At the MACE-MPA-0 (machine-learned potential) level, CMgN2 (P63/mmc) shows an average volume per atom of 11 Å³/atom.
According to DFT (r2SCAN), Hf3Pt4V (I4mm) has an average volume per atom of 18 Å³/atom.
At the optB86b-vdW level, C2InO6Rb (R-3) shows an average volume per atom of 14 Å³/atom.
At the DFT (r2SCAN) level, C4Nb2SiTi (P3m1) shows an average volume per atom of 13 Å³/atom.
At the HISS level, Ca2O4Sn (Pbam) ((001)-plane biaxial strain: -1.5%) shows an average volume per atom of 13 Å³/atom. As measured, unstrained Ca2O4Sn (Pbam) has a volume of 13.02 Å³/atom (diffraction).
At the MACE-MPA-0+D3(BJ) (machine-learned potential) level, O2Si (Cc) shows an average volume per atom of 15 Å³/atom. In the lab, it shows a volume of 14.74 Å³/atom (diffraction).
According to DFT (PBEsol), CoHfNiSi3 (R3m) (8 GPa) has an average volume per atom of 14 Å³/atom.
According to EAM (force field), Pd3Au (I4/mmm) has an average volume per atom of 15 Å³/atom.
According to DFT-LDA, BaBi2S6 (P-31m) has an average volume per atom of 28 Å³/atom.
At the BLYP level, Ga2LaMgNi2 (P-3m1) (3 GPa) shows an average volume per atom of 18 Å³/atom.
According to DFT (r2SCAN), BaBiCaGe (Pmmm) has an average volume per atom of 32 Å³/atom.
At the DFT (PBEsol) level, C2RhY (C2) (remark: doubtful: it relaxed to a cell whose proportions differ from the given one's by over 8%) shows an average volume per atom of 13 Å³/atom.
According to hybrid DFT (HSE06), NbRh3 (Pm-3m) has an average volume per atom of 14 Å³/atom. When NbRh3 (Pm-3m) is measured, the volume is 14.43 Å³/atom (diffraction).
At the MS2 level, Al4IrNi2Ru (Pmm2) shows an average volume per atom of 13 Å³/atom.
According to SevenNet-l3i5 (machine-learned potential), B2La2NiPtRh4 (I4/mmm) has an average volume per atom of 16 Å³/atom.
According to DFT (r2SCAN), CdPbSe8Zn6 (P-42m) has an average volume per atom of 25 Å³/atom.
At the r²SCAN+D3(BJ) level, GeBiTe3 (R-3) (+1.5% uniaxial strain along [1-100]) shows an average volume per atom of 34 Å³/atom.
At the DFT (r2SCAN) level, Cr2F2OSe2Sr2 (I4/mmm) (12 GPa) shows an average volume per atom of 15 Å³/atom.
According to AM05, AlCuMg2Se4 (I-42m) ((100)-plane biaxial strain: +3%) has an average volume per atom of 24 Å³/atom.
According to PET-MAD-S 1.6 (machine-learned potential), GeNb5 (Cmmm) has an average volume per atom of 18 Å³/atom.
According to DFT (r2SCAN), GaGe2Sb (I-42d) has an average volume per atom of 26 Å³/atom.
At the PET-OMat-S (machine-learned potential) level, wurtzite BeS (P63mc) (1.5 GPa) shows an average volume per atom of 14 Å³/atom.
At the TPSS level, Ni3Ag (Pm-3m) shows an average volume per atom of 12 Å³/atom.
According to hybrid DFT (HSE06), Zr3In3Al2 (P-62m) has an average volume per atom of 21 Å³/atom.